DFT results

* LaNiAs (space group P-6m2): HSE06 theoretical band gap 0.0 eV
* CuSnF6 (space group No. 2): r2SCAN largest atomic moment 0.80 μB, magnetisation 0.00 T, lead of parallel spins over the best other order -1 meV per magnetic atom
* Ti3N (space group P6322): PBEsol with the coupling to phonons Sommerfeld coefficient γ 4.00 mJ/(mol K²)
* ZrIBr (space group No. 160): r2SCAN+rVV10 formation energy -1.2 eV/atom
* Y4BiO4Br (space group No. 67): r2SCAN net magnetic moment 0.0 μB/atom
* Tb2MgS4 (space group No. 12): r2SCAN+rVV10 volume 23 Å³/atom
* Ba2TiNbO6 (space group No. 225): r2SCAN (remark: the magnetic order is undecided) net magnetic moment 0.0 μB/atom
* Cs2MnSe4 (space group I-42d): r2SCAN volume 36 Å³/atom
* Sr3Cr2O8 (space group No. 166): r2SCAN volume 14 Å³/atom; vs experiment: volume 13.89 Å³/atom (diffraction)
* PaNF2 (space group No. 63): r2SCAN+rVV10 net magnetic moment 0.0 μB/atom
* Hg3IBr5 (space group No. 9): HSE06 theoretical band gap 3.0 eV
* Na2GeVO5 (space group P4/nmm): r2SCAN+U (remark: the magnetic order is undecided) largest atomic moment 0.72 μB, magnetisation 0.00 T, lead of parallel spins over the best other order 0.0 meV per magnetic atom